CuCrTiO4 (space group P4_122, #91) by r2SCAN+U -> largest atomic moment 2.42 μB, magnetisation 0.00 T, lead of parallel spins over the best other order -12 meV per magnetic atom
Na2FeI4 (space group Amm2, #38) by r2SCAN+U+rVV10 -> largest atomic moment 3.60 μB, magnetisation 0.00 T, lead of parallel spins over the best other order -14 meV per magnetic atom
U2Ir3Ga (space group Pbcm) by DFT (r2SCAN) -> largest atomic moment 1.76 μB, magnetisation 0.00 T, size of the spin polarisation at Fermi level 0.00 %, lead of parallel spins over the best other order -21.5 meV per magnetic atom
Mo2Mn4Al3C3 (space group Cmcm) by DFT (r2SCAN) -> largest atomic moment 2.39 μB, magnetisation 0.00 T, size of the spin polarisation at Fermi level 0.00 %, lead of parallel spins over the best other order -4 meV per magnetic atom
MnSi2Bi (space group Cmcm, #63) by r2SCAN+rVV10 -> largest atomic moment 3.03 μB, magnetisation 0.00 T, size of the spin polarisation at Fermi level 0.00 %, lead of parallel spins over the best other order -133 meV per magnetic atom
La2MgNiO5 (space group P2_1/m, #11) by r2SCAN+U -> largest atomic moment 1.67 μB, magnetisation 0.00 T, lead of parallel spins over the best other order -48.7 meV per magnetic atom
MgNiFe2O6 (space group P-3m1, #164) by r2SCAN+U (remark: the magnetic order is undecided) -> largest atomic moment 3.18 μB, magnetisation 0.00 T
Nb2V5MnSiB4 (space group P4/mcc, #124) by DFT (r2SCAN) -> largest atomic moment 1.27 μB, magnetisation 0.00 T, size of the spin polarisation at Fermi level 0.00 %, lead of parallel spins over the best other order -15 meV per magnetic atom
NaFeSe2 (space group P1, #1) by r2SCAN+rVV10 -> largest atomic moment 3.45 μB, magnetisation 0.00 T, lead of parallel spins over the best other order -392 meV per magnetic atom
Gd3Ni2Pb (space group Pnma, #62) by DFT (r2SCAN) -> largest atomic moment 7.20 μB, magnetisation 1.85 T, size of the spin polarisation at Fermi level 4 %, lead of parallel spins over the best other order 16 meV per magnetic atom
Gd3In5S12 (space group P3m1, #156) by DFT (r2SCAN) -> largest atomic moment 6.95 μB, magnetisation 0.00 T, lead of parallel spins over the best other order -1 meV per magnetic atom
Ni2GaAlS5 (space group R3m, #160) by r2SCAN+rVV10 -> largest atomic moment 0.52 μB, magnetisation 0.02 T, size of the spin polarisation at Fermi level 10 %
La3GaP4 (space group P3m1) by r2SCAN+rVV10 -> largest atomic moment 0.22 μB, magnetisation 0.00 T, size of the spin polarisation at Fermi level 47 %, lead of parallel spins over the best other order 35 meV per magnetic atom
VWC2 (space group P6_3/mmc, #194) by DFT (r2SCAN) -> largest atomic moment 0.72 μB, magnetisation 0.00 T, size of the spin polarisation at Fermi level 0.00 %, lead of parallel spins over the best other order -5 meV per magnetic atom
Cu2Al2O5 (space group P2/c, #13) by DFT (r2SCAN) -> largest atomic moment 0.60 μB, magnetisation 0.00 T, lead of parallel spins over the best other order -43 meV per magnetic atom
CuCo2O3 (space group P3m1) by r2SCAN+U -> largest atomic moment 2.35 μB, magnetisation 0.00 T, lead of parallel spins over the best other order -92.7 meV per magnetic atom
Fe2MnAl (space group Amm2, #38) by DFT (r2SCAN) -> largest atomic moment 3.15 μB, magnetisation 1.85 T, size of the spin polarisation at Fermi level 51 %, lead of parallel spins over the best other order 43 meV per magnetic atom; vs experiment: Fe2MnAl (Fm-3m): saturation moment per atom = 0.3425 μB (2 K, spontaneous magnetization)
BaCuFeF6 (space group P2_12_12_1, #19) by r2SCAN+U -> largest atomic moment 3.48 μB, magnetisation 0.00 T, lead of parallel spins over the best other order -4 meV per magnetic atom
TiMnAuP (space group Cm, #8) by r2SCAN+rVV10 (remark: the magnetic order is undecided) -> largest atomic moment 3.78 μB, magnetisation 0.44 T, size of the spin polarisation at Fermi level 41 %, lead of parallel spins over the best other order -1 meV per magnetic atom
VMoS4F (space group P1) by r2SCAN+rVV10 (remark: the magnetic order is undecided) -> largest atomic moment 1.73 μB, magnetisation 0.10 T, size of the spin polarisation at Fermi level 64 %, lead of parallel spins over the best other order 0.0 meV per magnetic atom
Ca2TiReO6 (space group P21/c) by DFT (r2SCAN) -> largest atomic moment 1.17 μB
Nd2TiVO6 (space group I4/m, #87) by DFT (r2SCAN) (remark: 4f moments left out) -> largest atomic moment 1.81 μB, magnetisation 0.00 T, size of the spin polarisation at Fermi level 0.00 %, lead of parallel spins over the best other order -47.9 meV per magnetic atom
YCoZn4 (space group R3m) by DFT (r2SCAN) (remark: the magnetic order is undecided) -> largest atomic moment 0.49 μB, magnetisation 0.00 T, size of the spin polarisation at Fermi level 0.00 %, lead of parallel spins over the best other order -0.8 meV per magnetic atom
BiFe2TaO8 (space group Imm2, #44) by r2SCAN+U -> largest atomic moment 4.00 μB, magnetisation 0.00 T, lead of parallel spins over the best other order -89.9 meV per magnetic atom